NiCu (#187) by vdW-DF2 -> density of states N(E) averaged over approximately EF ± 0.2 eV 1.032 states/eV per atom, average Fermi velocity 2.976 10⁵ m/s, direction-averaged Drude plasma frequency 5.039 eV, ωp (basal plane) 5.351 eV, intraband plasma energy for polarisation parallel to the c axis 4.349 eV, bulk resistivity × MFP, directional mean 7.289 10⁻¹⁶ Ω m²
ScNaS2 (R-3m), on the lattice of ScCuS2 by DFT (r2SCAN) -> lowest zone-center optical phonon frequency (negative if imaginary) -182.9 cm⁻¹, mean clamped-ion dielectric constant 5.108, orientationally averaged refractive index in the long-wavelength limit 2.260, Δn (ne − no) -0.504
LaSc2Ga3 (#123) by HISS (remark: without LO-TO splitting) -> highest phonon wavenumber at q = 0 (without LO–TO splitting) 235 cm⁻¹
Nb3Pd2 (I4/mmm), +3% biaxial strain in the (001) plane, other dimensions held by r2SCAN-L -> calculated band gap Eg 0.00 eV
Ta3Fe (#123) by EAM (force field) (remark: doubtful: it relaxed to a cell whose proportions differ from the given one's by over 8%) -> lowest zone-center optical phonon frequency (negative if imaginary) 98.32 cm⁻¹
Cs2InAs (#38) by optB88-vdW -> average volume per atom 43.0 Å³/atom
LaRhGa6 (#123) by DFT (PBEsol) -> average volume per atom 18.4 Å³/atom
BaRu2C2 (#139), on the lattice of BaFe2C2 by DFT (r2SCAN) -> lowest zone-center optical phonon frequency (negative if imaginary) 99.01 cm⁻¹
CaMg2Cd2 (#139), on the lattice of CaMg2Zn2 by DFT (r2SCAN) (remark: without LO-TO splitting) -> highest phonon wavenumber at q = 0 (without LO–TO splitting) 297 cm⁻¹
NbNi3 (Pmmn), +2% uniaxial strain along [010] by DFT (PBEsol) -> lowest zone-center optical phonon frequency (negative if imaginary) 145.9 cm⁻¹
cubic calcium difluoride by PET-MAD-S 1.6 (machine-learned potential) -> average volume per atom 13.5 Å³/atom; vs expt.: volume 13.50 Å³/atom (100 K, diffraction)
Heusler MnCo2Si (Fm-3m), +1% biaxial strain in the (001) plane by PBEsol+SOC -> net spin moment 1.25 μB/atom; vs expt.: unstrained MnCo2Si (L2_1 Heusler, Fm-3m): saturation moment per atom 1.25 μB